Task: estimate the PET-OMat-S (machine-learned potential) result for TaZr3CN3 in #25.
Answer: volume 11.9 Å³ per atom

Q: What does DFT-HSE06 give for La2YFe3Si6 in #12?
A: The volume is 17.2 Å³ per atom.

Task: estimate the r2SCAN+D3(BJ)-ATM result for 211 MAX phase V2AlC.
Answer: volume 11.7 Å³ per atom

Task: estimate the DFT-PBEsol result for TiNbMn2 in #123.
Answer: volume 13.3 Å³ per atom

Q: What does PBEsol+D3(BJ) give for CH5NO2 in Pc?
A: The volume is 8.6 Å³ per atom.

Q: What does DFT-r2SCAN give for BaMoO4 in #141?
A: The volume is 19.1 Å³ per atom.
Experiment gives BaMoO4 (I41/a) a volume of 16.67 Å³/atom (298 K, diffraction).

Q: What does r2SCAN+D3(BJ)-ATM give for NbPdGeSi in #31?
A: The volume is 16.3 Å³ per atom.

Q: What does DFT-PBEsol give for InGaB4N6 in Cm?
A: The volume is 9.7 Å³ per atom.